First-principles data

HSE (25% exact exchange, 33% in cubic BN) defect energies in mass action predicts that beryllium-doped BAs with a dopant concentration of 10^18.8 cm⁻³, grown at 865 °C and anion share 0.5 (remark: in holes, at the solubility limit) has a log10 of the doping limit in cm⁻³ of 18.93.
VASP (PBEsol) gives niobium-doped WS₂ with a dopant concentration of 10^17 cm⁻³, grown at 900 °C and anion share 0 (remark: an upper limit) a log10 of the compensating charge concentration in cm⁻³ of 12.
HSE06 hybrid DFT predicts that CoTl₂NaCl₆ (No. 225) has a calculated lowest direct bandgap of 2.75 eV.
vdW-DF-cx predicts that Hf2Br6Cl (P-1) has a density ρ of 5.32 g cm⁻³ and a formation energy with respect to competing phases of 27 meV/atom.
HSE06 hybrid DFT gives Ge2SeS (P21/m) a calculated energy band gap of 1.53 eV. In the lab, Ge2SeS (alloy, Pnma) shows a band gap of 1.38 eV (polarised absorption and photoreflectance).
r2SCAN meta-GGA gives AlRu₂Ca₂ (No. 71) a V/N of 20.8 Å³/atom.
r2SCAN meta-GGA predicts that Al₃Rh (No. 194) has a density ρ of 5.03 g cm⁻³, a formation energy with respect to competing phases of 3 meV/atom, an atomisation energy per atom of 4.75 eV/atom and a DOS(EF) of 0.17 per eV per atom.
DD-r2SCANH with spin-orbit coupling gives TaMg₂Ag₃O₆ (No. 182) a calculated energy band gap of 3.41 eV.
r2SCAN+rVV10 predicts that Na3Pd8Pb5 (Pm-3m) has a V/N of 18.5 Å³/atom.
PET-MAD predicts that a (112)-oriented PtNdSi surface (No. 109) has an E_ads(N₂, molecular) (MLIP energies and geometries) of -0.45 eV.
DFT (PBE) predicts that a (102)-oriented ordered PtCd₀.₅Zn₀.₅ surface (No. 123) has a work function φ of 4.79 eV.
DFT (PBE) predicts that the (11-20) surface of nickeline (NiAs) (P63/mmc) (no spin) has a work function φ of 4.82 eV.
Our DFT code (PBE-D4) gives STF-type SiO2 at 309 K and 1.5 bar (10% SF6 in N2, emptied to 0.02 bar) a fraction released of 0.683 %.
r2SCAN meta-GGA predicts that interstitial H (Hᵢ) in B-type samarium oxide (remark: 4f moments left out) has a binding energy Eb of one inserted H atom of -2.23 eV, a lattice volume expansion due to a single hydrogen interstitial of 3.9 Å³ and a Δμ_tot of the cell upon incorporation of a single H atom of 0.00 Bohr magnetons.
r2SCAN meta-GGA predicts that ZrCu₂GeS₄ (No. 10) has a calculated lowest direct bandgap of 0.40 eV.
r2SCAN meta-GGA predicts that Pd₂ZrLu (No. 59) has a net magnetization of 0.00 μB per atom.
r2SCAN meta-GGA gives Rh₃AlTe₆ (No. 148) a ΔHf of -0.45 eV/atom.
HSE06 defect energies with PBEsol spin-orbit shift predicts that cadmium-doped InSe with a dopant concentration of 10^17.8 cm⁻³, grown at 650 °C and anion share 0.9 has an acceptor level above the valence band maximum of 0.137 eV.
r2SCAN+rVV10 predicts that zinc telluride (ZnTe) has a net magnetization of 0.00 μB per atom.
r2SCAN+rVV10 gives CdI2-type vanadium diiodide a net magnetization of 0.00 μB per atom.
r2SCAN meta-GGA predicts that NpPt2Si2 (P4/nmm) (remark: the magnetic order is undecided) has a maximum local magnetic moment of 3.71 Bohr magnetons, a Js of 0.00 T, an absolute spin polarisation at the Fermi level of 0.0 % and a FM stabilisation energy against the most favourable competing order of -1 meV per magnetic atom.
VASP (r2SCAN) gives InP subjected to +0.39% strain with Mg impurities at a density of 1×10¹³ cm⁻³ a binding energy of 33.6 meV, a root mean square (RMS) radius of 2.99 nm and a temperature of free-carrier freeze-out of 40.2 K.
HSE06 hybrid DFT gives Tl₄OF₂ (No. 121) a calculated lowest direct bandgap of 2.22 eV.
r2SCAN+rVV10 predicts that PtBa₂H (No. 164) has a net magnetization of 0.00 μB per atom.